PtSn4 (Ccce), +1% equibiaxial strain in (001) by r2SCAN → volume per atom 24.2 Å³/atom; vs experimental value: unstrained PtSn4 (Ccce): volume 23.39 Å³/atom (diffraction)
CaHgGeSb2 (P-6m2), -0.8% equibiaxial strain in (0001) by PBEsol → volume per atom 29.7 Å³/atom
cobalt (Fm-3m), FM state by r2SCAN → volume per atom 10.8 Å³/atom; vs experimental value: Co (Fm-3m): volume 11.13 Å³/atom (291 K, diffraction)
In2Ga2N3As (P3m1), at p = 3 GPa by GFN1-xTB (tight binding) → volume per atom 15.7 Å³/atom
Ti3Pt3Ge2Si (P3m1) by PET-OMat-S (machine-learned potential) → volume per atom 17.6 Å³/atom
TaWSe4 (Cmmm) by PBEsol → volume per atom 21.7 Å³/atom
K2Te (P63/mmc) by PBEsol → volume per atom 36.4 Å³/atom; vs experimental value: K2Te (Fm-3m): volume 46.50 Å³/atom (diffraction)
CaF2-type PtGa2 by PET-OMat-S (machine-learned potential) → volume per atom 18.2 Å³/atom; vs experimental value: volume 17.21 Å³/atom (diffraction)